Within DFT-HSE06, LaAu2Sn2 [I4/mmm] (on the lattice of LaAu2Ge2) is found to have a computed E_gap of 0.00 eV. Cs2K2BeBi2 [R-3m] was studied in PET-MAD-S 1.6 (machine-learned potential), where its elastic stiffness constant C44 equals 1.91 GPa and its isotropic Poisson ratio (VRH) equals 0.362. Within MACE-MPA-0 (machine-learned potential), Hf₂TiAu₉ [P-3m1, No. 164] is found to have a shear sound speed (polycrystalline) of 1.143 km/s and a ΘD (elastic) of 146.5 K. tetragonal MnN was studied in SCAN, where its near-Fermi-level density of states (DOS, window half-width ≈ 0.4 eV) equals 0.302 states/eV per atom and its largest on-site spin moment equals 3.580 μ_B. When MnN (theta-MnN, tetragonally distorted NaCl type, I4/mmm) is measured, the ordered moment is 3.3 μB (for Mn, 300 K, neutron powder diffraction). Within DFT-HSE06, ordered Sn₀.₅Ge₀.₅O₂ [P2₁2₁2, No. 18] is found to have a computed minimum direct band gap of 3.363 eV. Ti₂NbGe₂Si₄ [C222, No. 21] was studied in MACE-MPA-0 (machine-learned potential), where its formation energy per atom equals -0.49 eV per atom. Within HISS+SOC, HfAl₂Si [I4/mmm, No. 139] is found to have a computed E_gap of 0.00 eV. Within DFT-r2SCAN, Ba2MgMoO6 [Fm-3m] is found to have a formation energy per atom of -2.89 eV per atom. MgHf₃N [Pm-3m, No. 221] was studied in LAK, where its near-Fermi-level density of states (DOS, window half-width ≈ 0.2 eV) equals 0.576 states/eV per atom. SnGe2STe2 [P3m1] was studied in DFT-r2SCAN, where its unit-cell edge length a equals 4.153 Å, its c-axis lattice parameter equals 10.98 Å, its calculated density equals 5.580 g/cm^3, its average nearest-neighbor distance equals 2.778 Å, its minimum first-shell distance around Ge equals 2.809 Å and its longest Ge–neighbour distance in the first coordination sphere equals 3.287 Å. Within DFT-HSE06, ZnS [P3m1, No. 156] (under biaxial strain of -1% in the (10-10) plane) is found to have a computed E_gap of 3.33 eV. Experiment gives unstrained ZnS (phase not stated) a band gap of 3.68 eV (300 K, direct). NbWAl [I4mm] (on the lattice of VWAl) was studied in DFT-r2SCAN, where its ρ0λ within the basal plane equals 16.42 10⁻¹⁶ Ω m² and its ρλ along the c-axis equals 11.92 10⁻¹⁶ Ω m².